Computed values

In experiments on TaV2 (Fd-3m), the volume is 15.29 Å³/atom (diffraction). At the DFT-PBEsol level, C15 TaV₂ in Fd3̄m shows an average volume per atom of 14.6 Å^3/atom. At the DFT-HSE06 level, Hg₂PbTe₃ in P3̄m1 (2 GPa) shows a N(E) within ~0.2 eV of EF of 0.207 states/eV per atom. According to MACE-MPA-0 (machine-learned potential), LiO₆Pb₂Sc in P3̄1m has a G_Hill of 60.13 GPa, a modulus of elasticity (Hill average) of 155.2 GPa, a C11 of 227.3 GPa, a C12 of 105.0 GPa, a C13 of 67.21 GPa and a C33 of 189.8 GPa. At the DFT-r2SCAN level, A15 AuTa₃ (-2.4% uniaxial strain parallel to [110]) shows a volumetric mass density of 17.42 g/cm^3, an average nearest-neighbor distance ⟨dNN⟩ of 2.674 Å, a shortest bond length from Ta to its first coordination sphere of 2.597 Å, a distance from tantalum to the furthest atom in its first coordination sphere of 3.253 Å and an average transverse strain of 0.929 %.